Calculated properties

We ran DFT (r2SCAN) on KDP-type NH6AsO4 and found that its mean Bader charge on nitrogen atoms is -1.14 e, its mean Bader charge on hydrogen atoms is 0.55 e, its mean Bader charge on arsenic atoms is 2.82 e and its mean Bader charge on oxygen atoms is -1.25 e.
When triclinic C15H12AgN3O3S (P-1) is calculated with hybrid DFT (HSE06), the calculated band gap is 3.4 eV.
We ran DFT (r2SCAN) on orthorhombic intermetallic Hf2TiIn3 (Cmmm) and found that its Hf-5d N(EF) per eV per Hf atom is 0.74, its Ti-3d N(EF) per eV per Ti atom is 0.88, its In-5s N(EF) per eV per In atom is 0.018 and its In-5p N(EF) per eV per In atom is 0.15.
We ran r²SCAN+rVV10 on monoclinic C14H13NO7 (P2_1) and found that its conduction-band effective mass is 12.00 m₀.
We ran DFT (r2SCAN) on K3Sn(HF2)F6 (C2/c) and found that its conduction-band effective mass is 0.82 m₀.
We ran DFT (r2SCAN) on monoclinic Cs2C2O4 (P2_1/c) and found that its volume per atom is 19 Å³ per atom. Experimentally, it has a volume of 19.46 Å³/atom (diffraction).
We ran DFT (r2SCAN) on tetragonal Ca4SnS5 (calcium tin sulfide) (I4/mmm) and found that its electric field gradient Vzz at Sn is 5.98 ×10²¹ V/m² and its Sn quadrupolar asymmetry parameter ηQ is 0.00.
We ran DFT (r2SCAN) on tetragonal CaPdAuGe2 (calcium palladium gold germanide) (I-4m2) (remark: metallic, and in good metals electrons carry most of the heat) and found that its bulk modulus divided by modulus of rigidity is 3.39, its compressional wave velocity is 3.92 km s⁻¹, its shear sound velocity is 1.80 km s⁻¹, its mean sound velocity vm is 2.03 km s⁻¹, its Debye temperature (ΘD) is 225 K and its amorphous limit of the lattice thermal conductivity is 0.58 W/(m K).
We ran DFT (r2SCAN) on monoclinic intermetallic Ba3Mg2Zn4 (C2/m) and found that its barium 5p occupation number per atom is 6.0, its occupied Ba 5p band centre relative to EF is -14.31 eV, its zinc 3d occupation number per atom is 10 and its occupied Zn 3d band centre relative to EF is -7.32 eV.
We ran DFT (r2SCAN) on monoclinic CaAsP (C2) and found that its E above hull is 60 meV atom⁻¹, its crystal binding energy relative to isolated atoms is 3.64 eV per atom and its ρ is 3.53 g/cm^3.
When orthorhombic CaLaGaGe (calcium lanthanum gallium germanide) (Amm2) is calculated with DFT (r2SCAN), the Ca-3d N(EF) per eV per Ca atom is 0.30, the La-5d N(EF) per eV per La atom is 0.66, the La-4f N(EF) per eV per La atom is 0.045, the Ga-4s N(EF) per eV per Ga atom is 0.008, the Ga-4p N(EF) per eV per Ga atom is 0.31 and the Ge-4s N(EF) per eV per Ge atom is 0.009.
We ran DFT (r2SCAN) on tetragonal intermetallic Ca4YAu5 (P4/mmm) and found that its mean Bader charge on calcium atoms is 1.39 e, its mean Bader charge on yttrium atoms is 1.75 e and its mean Bader charge on gold atoms is -1.46 e.
When Sr3Cu2Si3 (Cmcm) is calculated with DFT (r2SCAN), the unscreened free-electron (Drude) plasma energy is 2.55 eV, the lowest principal unscreened plasma frequency is 1.29 eV, the ħω of the lowest plasmon is 12.54 eV, the αs (opaque sample) is 53 %, the visible transmittance T_vis at a film thickness of 10 nm is 35 % and the width of the hyperbolic region is 0.38 eV.
We ran DFT (r2SCAN) on Cu3TiTe2Se2 (Cmm2) and found that its formation enthalpy is -0.5 eV per atom.
When monoclinic intermetallic Ti2RhAu6 (C2/m) is calculated with DFT (r2SCAN), the nearest-neighbour Ti–Rh distance is 2.67 Å, the nearest-neighbour spacing d(Au–Au) is 2.71 Å and the nearest-neighbour Ti–Au distance is 2.76 Å.
When orthorhombic TiNb4B6 (titanium niobium boride) (Cmmm) is calculated with DFT (r2SCAN), the R(450 nm) is 46 %, the R(550 nm) is 48 %, the R(633 nm) is 52 % and the R(650 nm) is 53 %.